Simulation summary

Formula & Space group & Case & observed & Functional & Remark & Result \\
\hline
Au3AgC4N4S4 & Pm, monoclinic & - & - & r2SCAN meta-GGA & doubtful: the cell and its end members may not have kept one structure & energy relative to the composition-weighted average of AgCNS and AuCNS in their Pnnm forms 5.156 meV/atom \\
2H-MoTe2 & P63/mmc & +1% uniaxial strain along [11-20] & unstrained MoTe2 (P63/mmc): thermal conductivity = 2.5 W/(m K) (single crystal, along c, 300 K, TDTR) & rev-vdW-DF2 & doubtful: the differences between the cells may be largely numerical noise or rounding & c-axis component of the lattice thermal conductivity tensor at 300 K 2.263 W m-1 K-1 \\